DFT results

crystal  symmetry  case  experiment  method  remark  result
SnSb2Te4  R-3m  -  volume = 31.94 Å³/atom (diffraction)  rVV10  -  volume 34.1 Å^3/atom
Hf3 N1 Zr1  #221  -  -  BEEF-vdW  -  lowest optical-branch frequency at the BZ center (negative for an imaginary mode) 113.9 cm^-1
Ag1 C1 Ir1 Y2  #123  -  -  r2SCAN  -  formation energy -0.65 eV per atom
Mg2 Zn1 Zr2  #139  -  -  r2SCAN  without LO-TO splitting  highest phonon wavenumber at q = 0 (without LO–TO splitting) 265 cm^-1
Au1 Ba2 Cu1  #160  at the lattice parameters of Ba2CuZn  -  HSE06  -  calculated energy gap 0.00 eV
ordered BaZn2Al0.5Ga0.5Sn  #38  -  -  PET-OMat-S (machine-learned potential)  -  formation energy -0.37 eV per atom
SrZrPd2  P4/mmm  -1.5% biaxial strain in the (001) plane  -  PET-OMAD-S (machine-learned potential)  -  strain energy 4.572 meV/atom; mean in-plane stress σ_∥ (positive = tensile) -2.285 GPa
RuPdAl2  P4/mmm  -  -  vdW-DF3-opt2  -  N(E) within ~0.4 eV of E_F 0.273 states/eV per atom
Cd1 K1 Na1 Te2  #119  -  -  HSE06  -  calculated energy gap 1.76 eV
Mo1 S4 Se2 W2  #187  -  -  MS0  doubtful: it includes the strain energy of another functional's geometry  formation energy -0.69 eV per atom
Cu2 Ge1 S2 Te2 Zn1  #42  at 4 GPa  -  HISS  -  volume 21.5 Å^3/atom
As1 Cd1 Ge1 Sb1  #9  -1% isotropic strain within the (100) plane  -  PBE0-1/3  -  volume 27.4 Å^3/atom
dipotassium diselenide  #194  -  -  LDA  -  lowest optical-branch frequency at the BZ center (negative for an imaginary mode) 44.65 cm^-1
Al2 Ga1 Mn2 Ru1  #107  -  -  PET-OMat-S (machine-learned potential)  -  frequency of the highest optical mode at Γ in the computed cell 350.4 cm^-1
ordered Hf0.5Ti0.5Ru  #225  -  -  r2SCAN  -  unit-cell parameter a 6.306 angstrom; theoretical density 11.35 g/cc; mean nearest-neighbor separation 2.731 angstrom; shortest Hf–neighbor distance in the first coordination shell 2.731 angstrom; maximum distance from Hf to its first-shell neighbors 2.731 angstrom
Li2CdI4  P-42m  +2.4% biaxial strain in the (001) plane, other dimensions held  -  PBEsol  -  strain energy 2.517 meV/atom; mean in-plane stress σ_∥ (positive = tensile) 0.483 GPa
Al7 Ba2 Sn1  #115  -  -  PET-OMat-S (machine-learned potential)  -  lowest optical-branch frequency at the BZ center (negative for an imaginary mode) 61.56 cm^-1
Ag1 K3 O2  #72  -  -  r2SCAN  -  lowest optical-branch frequency at the BZ center (negative for an imaginary mode) 62.68 cm^-1
Al1 La3 O1  #221  +3.38% shear deformation between [110] and [001]  -  r2SCAN  -  mean nearest-neighbor separation 2.720 angstrom; shortest O–neighbor distance in the first coordination shell 2.520 angstrom; maximum distance from O to its first-shell neighbors 2.520 angstrom
Ca4 Ni1  #221  -  -  PBEsol  -  lowest optical-branch frequency at the BZ center (negative for an imaginary mode) 73.33 cm^-1; electron-phonon coupling strength λ 0.121; electron MFP at 300 K 19.40 nm
SbRh3  Pm-3m  +2.4% biaxial strain in the (001) plane  -  SCAN  -  N(E) within ~0.2 eV of E_F 0.494 states/eV per atom; average Fermi velocity 3.497 10⁵ m/s; strain energy 20.23 meV/atom; mean in-plane stress σ_∥ (positive = tensile) 7.783 GPa
Br6 Mo1 Na2  #148  -  -  HISS  -  largest local magnetic moment (spin contribution) 1.696 μ_B
Co1 Ni6 Sb1  #187  -  -  PBEsol+SOC  -  net spin moment 0.46 μ_B/atom
MoP2  C2/m  -  -  HISS  -  lowest optical-branch frequency at the BZ center (negative for an imaginary mode) 198.2 cm^-1
zinc titanium nitride  #122  -  -  PBEsol  -  effective mass of electrons 0.70 m_e
phi-AgIn2  I4/mcm  -3% biaxial strain in the (001) plane  -  r2SCAN  -  theoretical density 8.558 g/cc; mean nearest-neighbor separation 2.910 angstrom
Ag5 Hf1  #189  -  -  PBEsol  -  volume 17.2 Å^3/atom
AlNiCu2  Pmm2  on the lattice of IrNiCu2  -  r2SCAN  -  N(E) within ~0.2 eV of E_F 0.415 states/eV per atom; average Fermi velocity 5.834 10⁵ m/s; ħω_p (directional average) 6.362 eV; direction-averaged ρλ 8.711 10⁻¹⁶ Ω m²
NaCdIrH6  F-43m  at 5 GPa  -  r2SCAN  without LO-TO splitting  highest phonon wavenumber at q = 0 (without LO–TO splitting) 2173 cm^-1
Al1 Cu2 S3 Se1 Tl1  #1  -  -  LDA  -  volume 20.1 Å^3/atom
Zr2N2Te  P63/mmc  +1% biaxial strain in the (0001) plane  -  r2SCAN  -  lattice strain Δd/d_0 of the (0001) planes -0.750 %
Ag1 Ba1 In2 Zn1  #107  -  -  AM05  -  formation energy -0.30 eV per atom